DFT results

Crystal  Space group  Case  Method  Remark  Result  measured
InGa2P3  I-4m2  +6.75% shear strain between [100] and [001]  HSE06@PBE  -  calculated lowest direct band-gap energy E<sub>dir</sub> 1.724 eV  -
Al1 Au2 Bi1 O4  P-3m1, trigonal  -  DFT-r2SCAN  -  formation energy from the elements -1.20 eV per atom  -
ordered AlAs<sub>0.5</sub>Sb<sub>0.5</sub>  R3m, rhombohedral  -  DFT-PBEsol  -  volume 26.0 Å³ per atom  -
Al<sub>2</sub>S<sub>3</sub> (aluminium sulfide)  R-3c, rhombohedral  -  PET-MAD-S 1.6 (machine-learned potential)  -  volume 17.3 Å³ per atom  -
ε-indium monoselenide  P-6m2, hexagonal  -  MACE-MPA-0+D3(BJ) (machine-learned potential)  -  C<sub>44</sub> 8.73 GPa  -
In1 O6 P1 Sr2  P4/mmm, tetragonal  -  DFT-HSE06  -  calculated bandgap energy 1.57 eV  -
MgCdCo4O6  Cm  -  CHGNet 0.3.0 (machine-learned potential)  not the ground state  min. optical phonon freq. at Γ (imag. as negative) 77.42 1/cm  -
Hf3Zr2C4N  Cm  -3% biaxial strain in the (100) plane, other dimensions held  DFT-PBEsol  -  density of states within about 0.2 eV of the Fermi energy 0.164 states/eV per atom; mean in-plane stress (negative in compression) -21.94 GPa  -
ordered In<sub>0.5</sub>Ga<sub>0.5</sub>N  P3m1, trigonal  (0001) in-plane biaxial strain of +0.75%  GFN1-xTB (tight binding)  -  strain energy E<sub>s</sub> 0.842 meV/atom; mean in-plane stress (negative in compression) 1.174 GPa  -
Co1 Ni1 Pd1  P3m1, trigonal  -  DFT-PBE  -  magnetic moment 0.92 μB/atom  -
cubic strontium fluoride  Fm-3m, cubic  (110) in-plane biaxial strain of +1%  GW (G₀W₀@PBE)  -  calculated bandgap energy 10.10 eV  -
Ru2 Ta3  P4/mmm, tetragonal  (100) in-plane biaxial strain of +1%  DFT-PBEsol  -  density of states within about 0.2 eV of the Fermi energy 0.964 states/eV per atom; strain energy E<sub>s</sub> 0.467 meV/atom; mean in-plane stress (negative in compression) 0.610 GPa  -
Ta3NbO10  Pmm2  +1.5% biaxial strain in the (001) plane  DFT-PBEsol  -  average electron effective mass 0.56 mₑ  -
HgZn4S3Se2  R3m  -  PET-MAD-S 1.6+D3(BJ) (machine-learned potential)  -  formation energy from the elements -0.80 eV per atom  -
Ga1 N1 P1 Sb1  Pm, monoclinic  +1.5% axial strain in the [001] direction  RPBE  -  density of states within about 0.2 eV of the Fermi energy 0.102 states/eV per atom  -
Mo1 S4 Ta1  -  2D form  DFT-PBEsol  -  lattice constant a 3.233 Å; lattice constant b 5.608 Å; nearest-neighbor distance averaged over all atoms 2.415 Å; height difference Δz between the highest and lowest atoms 3.116 Å; shortest S–X distance (X in the first shell) 2.411 Å; maximum first-shell S–neighbour separation r<sub>max</sub> 2.451 Å  -
ordered W<sub>0.5</sub>Mo<sub>0.5</sub>SSe  P3m1, trigonal  -  PBE+D3(BJ)  -  volume 18.5 Å³ per atom  -
PbHfO<sub>3</sub> (lead hafnate)  Cm, monoclinic  -  DFT-r2SCAN  -  calculated lowest direct band-gap energy E<sub>dir</sub> 2.065 eV  PbHfO3 (perovskite, Pbam): band gap 3.4 eV (optical measurement)
In3PAs2  Pmm2  -1% biaxial strain in the (001) plane  MACE-MPA-0 (machine-learned potential)  without LO-TO splitting  highest-frequency Γ mode without LO–TO splitting 313 1/cm  -
Au1 Cu1 O2 Tl2  C2/m, monoclinic  -  DFT-r2SCAN  -  volume 21.9 Å³ per atom  -
Co2 Fe2 Ti1 Y1  Imm2, orthorhombic  with the lattice vectors of YHfFe<sub>2</sub>Co<sub>2</sub>  DFT-PBE  doubtful  nearest-neighbor distance averaged over all atoms 2.592 Å; average Ti-site bond length (16 nearest neighbors) 2.967 Å  -
ordered HgS<sub>0.8</sub>Se<sub>0.2</sub>  Cm, monoclinic  -  Stillinger-Weber (force field)  -  volume 25.7 Å³ per atom  -
Ca2CuO2Cl2  I4/mmm  +2.4% biaxial strain in the (001) plane, other dimensions held  PET-OMAD-S (machine-learned potential)  -  strain energy E<sub>s</sub> 12.86 meV/atom; mean in-plane stress (negative in compression) 5.179 GPa  -
rock-salt cadmium sulphide  Fm-3m, cubic  initially in the B1 phase  DFT-PBEsol  -  D<sub>calc</sub> 6.075 g/cc; nearest-neighbor distance averaged over all atoms 2.703 Å; lattice constant a 5.406 Å; minimum Cd–neighbor distance d<sub>min</sub> 2.703 Å  a = 5.464 Å (powder); CdS (P63mc): density 4.87 g/cm³